When La4ZrSi2O12 (space group R-3) (biaxially strained by -2.4% in the (0001) plane) is calculated with PBEsol, the mean atomic volume is 11 Å3/atom.

We ran SevenNet-l3i5 (machine-learned potential) on CaRuO2S (space group P4/mmm) and found that its ΔH_f is -1.3 eV per atom.

We ran PBE on GaPO4 (space group I-4) (remark: doubtful) and found that its directionally averaged hole effective mass (harmonic mean) is 4.667 m0.

When LiYZnP2 (space group Pmmm) is calculated with PBEsol, the calculated VBM–CBM gap is 0.0 eV.

When BaCaZr2O6 (barium calcium zirconium oxide) (space group Amm2) is calculated with PBE, the electron band mass is 0.78 m0.

When wurtzite CdSe (space group P63mc) is calculated with RPBE, the calculated min. direct gap is 0.833 eV. Measurements on it find a band gap of 1.75 eV (hexagonal, 293 K).

We ran AM05 on PdSn intermetallic (space group Pnma) and found that its density of electronic states g(E) within roughly 0.2 eV on either side of the Fermi level is 0.244 states/eV per atom.

When B2 NiGa is calculated with PBEsol, the density of electronic states g(E) within roughly 0.2 eV on either side of the Fermi level is 0.435 states/eV per atom and the mean Fermi velocity ⟨v_F⟩ is 6.902 10⁵ m/s.

We ran r2SCAN+rVV10 on Sn4Si4C5Ge3 (space group Pm) (biaxially strained by -0.75% in the (100) plane) and found that its density of electronic states g(E) within roughly 0.4 eV on either side of the Fermi level is 0.123 states/eV per atom.

We ran r²SCAN on Hg3S2Se (space group Cm) and found that its mean distance d_avg of the 4 nearest atoms from the Hg site is 2.610 Å.

When InGa2AsSb2 (space group I-4m2) is calculated with PBEsol, the G_H is 27.16 GPa, the Young's modulus (Voigt–Reuss–Hill average) is 69.42 GPa, the stiffness matrix element C11 is 91.16 GPa, the stiffness matrix element C12 is 25.76 GPa, the stiffness matrix element C13 is 39.19 GPa and the stiffness matrix element C33 is 78.72 GPa.

When Ge3Si2C3 (space group P3m1) is calculated with PBE, the calculated VBM–CBM gap is 0.0 eV.

When PdCrO2 (palladium chromium oxide) (space group C2/m) (uniaxial [010] strain of +1.5%) is calculated with PET-OMat-S (machine-learned potential) (remark: doubtful: it relaxed to a cell whose proportions differ from the given one's by over 8%), the mean atomic volume is 12 Å3/atom.

When Ca3SiSe (space group Imma) (-3% biaxial strain in the (001) plane) is calculated with MACE-MPA-0+D3(BJ) (machine-learned potential), the elastic strain energy is 7.761 meV per atom and the average in-plane stress (tensile positive) is -1.528 GPa.

When rutile GeO2 (space group P42/mnm) is calculated with PBEsol, the ΔH_f is -1.8 eV per atom. As measured, it has a formation enthalpy of -580 kJ/mol (α, tetragonal).

When Mn2CoNi intermetallic (space group Pmmm) (at 4 GPa) is calculated with PET-OMat-S (machine-learned potential), the mean atomic volume is 10 Å3/atom.

When A15 Cr3Pt (space group Pm-3n) (started as Pm-3n) is calculated with r²SCAN, the mass density is 11.75 g/cm³, the avg. NN distance r_NN is 2.383 Å, the unit cell dimension a is 4.630 Å and the shortest Pt nearest-neighbor distance is 2.588 Å. In experiments on Cr3Pt (Pm-3n), a = 4.712 Å (diffraction).

We ran PET-OMat-S (machine-learned potential) on Hf3Zr2O10 (space group R-3m) (+1.5% biaxial strain in the (10-10) plane) and found that its elastic strain energy is 5.071 meV per atom and its average in-plane stress (tensile positive) is 4.841 GPa.

We ran LDA on rock-salt VC (biaxially strained by +2% in the (001) plane) and found that its mean atomic volume is 9 Å3/atom. In the lab, unstrained VC (Fm-3m) shows a volume of 9.14 Å³/atom (diffraction).

We ran PBEsol on YSc4InN6 (yttrium scandium indium nitride) (space group Cm) (uniaxial ε_[010] = -4.5%, ε_⊥ = 0) (remark: doubtful: two programs disagree under PBEsol) and found that its elastic strain energy is 33.12 meV per atom.

When CuZr intermetallic (space group Cm) is calculated with r²SCAN, the density of electronic states g(E) within roughly 0.2 eV on either side of the Fermi level is 0.902 states/eV per atom.

When a nanosheet of PtAsF (uniaxial ΔL/L_0 = +1.5% along the in-plane direction orthogonal to a shortest lattice vector) is calculated with HSE06 (remark: doubtful), the ionization potential (IP) is 6.7 eV.

We ran PET-OMat-S (machine-learned potential) on Cd2HgZnS4 (cadmium mercury zinc sulfide) (space group Cm) (remark: without LO-TO splitting) and found that its highest optical phonon frequency at Γ is 309 cm-1.

When WC-type NbN is calculated with LDA, the stiffness matrix element C33 is 838.5 GPa, the stiffness matrix element C44 is 244.9 GPa, the Poisson's ratio from the Hill-averaged bulk and shear moduli is 0.228, the polycrystalline P-wave velocity is 8.904 km s⁻¹, the S-wave velocity of the polycrystalline material is 5.288 km s⁻¹ and the Θ_D (elastic) is 795.0 K. When NbN (hexagonal epsilon-NbN, P63/mmc) is measured, the Poisson's ratio is 0.272 (ceramic, 300 K, ultrasonic interferometry), the longitudinal speed of sound is 8.77 km/s (ceramic, 300 K, ultrasonic interferometry), the transverse speed of sound is 4.91 km/s (ceramic, 300 K, ultrasonic interferometry) and the Debye temperature is 738 K (ceramic, 300 K, from elastic constants, ultrasonic interferometry).

We ran r²SCAN on Mg2TeS (space group P-4m2) and found that its mean atomic volume is 28 Å3/atom.

We ran PBE on Heusler TiAlRu2 (space group Fm-3m) and found that its density of electronic states g(E) within roughly 0.2 eV on either side of the Fermi level is 0.906 states/eV per atom and its mean Fermi velocity ⟨v_F⟩ is 3.279 10⁵ m/s.

When Ni3Ag3Sb2 (nickel silver antimonide) (space group P4mm) is calculated with MACE-MPA-0 (machine-learned potential), the min. optical phonon freq. at Γ (imag. as negative) is 41.83 cm-1.

We ran PBEsol on YNbO4 (yttrium niobium oxide) (space group Pmn21) and found that its calculated VBM–CBM gap is 2.8 eV. Measurements on YNbO4 (C2/c) find an optical gap of 4.4 eV (luminescence excitation spectrum).

We ran LDA on B2 YIr (space group Pm-3m) and found that its mean atomic volume is 19 Å3/atom. In the lab, YIr (Pm-3m) shows a volume of 19.65 Å³/atom (diffraction).

We ran LDA on In2AlGaO6 (indium aluminum gallium oxide) (space group R3) (under +2.25% shear between [1-100] and [0001]) and found that its electron band mass is 0.23 m0.

When calcite-type ZnCO3 is calculated with PBEsol, the electron band mass is 0.64 m0.

When SbFeO2S (space group Pmm2) is calculated with rev-vdW-DF2, the mass density is 5.336 g/cm³, the avg. NN distance r_NN is 2.026 Å, the unit cell dimension a is 3.532 Å, the unit-cell edge length b is 4.257 Å, the unit-cell edge length c is 5.001 Å and the mean distance d_avg of the 8 nearest atoms from the Sb site is 2.711 Å.